{"formula": "MgZnSe2", "sg": "P-4m2", "case": "(100) surface", "xc": "r2SCAN+rVV10", "surface energy γ [J/m^2]": 0.6}
{"formula": "Zn₂Ir₃Si", "sg": "Cmmm, No. 65", "xc": "r²SCAN", "ΔEf [eV per atom]": -0.5}
{"formula": "RuSr₃O₆", "sg": "R3̄, No. 148", "xc": "r²SCAN", "maximum atomic magnetic moment μ_max [μB]": 1.18, "volume magnetization μ0M [T]": 0.15, "unsigned degree of spin polarisation at EF [%]": 100, "energetic preference for ferromagnetism over the lowest-lying alternative ordering [meV per magnetic atom]": 7}
{"formula": "fluorite-type LaH2", "sg": "Fm-3m", "xc": "r²SCAN", "ΔEf [eV per atom]": -0.7, "experimental value": "formation enthalpy = -48.3 kcal/mol (298 K)"}
{"formula": "Bi2CuO4", "sg": "P4/ncc", "xc": "HSE06", "V/N [Å³ per atom]": 15, "experimental value": "volume = 14.90 Å³/atom (diffraction)"}
{"formula": "C15 Rh₂Sr", "xc": "r²SCAN", "maximum atomic magnetic moment μ_max [μB]": 0.29, "volume magnetization μ0M [T]": 0.11, "unsigned degree of spin polarisation at EF [%]": 34, "energetic preference for ferromagnetism over the lowest-lying alternative ordering [meV per magnetic atom]": 9}
{"formula": "Ca5TeS4", "sg": "I4/mmm", "xc": "r²SCAN", "V/N [Å³ per atom]": 25}
{"formula": "SiSe", "sg": "Fm-3m", "xc": "r2SCAN+rVV10", "bulk modulus B0 [GPa]": 68}